Within BSE on r²SCAN, InZn₂AgS₄ (I-42m) is found to have a X-ray linear dichroism (XLD) at the sulfur K edge of 0.05 Mb and a BSE core-exciton binding energy of the first S K-edge peak of -2.3 eV.
Within HSE06, AgCd2GaS4 (I-42m) is found to have a ΔHf of -0.71 eV/atom.
Within r²SCAN+rVV10, HgNa₂S₂ (P2₁/c) is found to have a mean atomic volume of 24.0 A^3/atom.
Within HSE06, copper germanium sulphide (Imm2) is found to have a calculated smallest valence-to-conduction band separation at the same k-point of 0.65 eV and a calculated fundamental gap including spin–orbit effects of 0.65 eV. Experiment gives Cu2GeS3 (Cc) a band gap of 1.65 eV (powder, 295 K, quantum-efficiency edge) and a band gap of 1.59 eV (exciton photoluminescence).